Calculated properties

Li2HfCl6 in R-3, #148 / HSE06+D3 / V/N 23.0 Å³ per atom
MnFe2Ni in R-3m, #166 / hybrid DFT (HSE06) / V/N 13.2 Å³ per atom
antiperovskite Ca3AuN, +1.2% [001] uniaxial strain / optB88-vdW / V/N 22.2 Å³ per atom [experiment: unstrained Ca3AuN (Pm-3m): volume = 22.42 Å³/atom (diffraction)]
SiSe2 in Pa-3, #205 / r²SCAN+rVV10 / V/N 19.3 Å³ per atom [experiment: SiSe2 (Ibam): volume = 28.28 Å³/atom (diffraction)]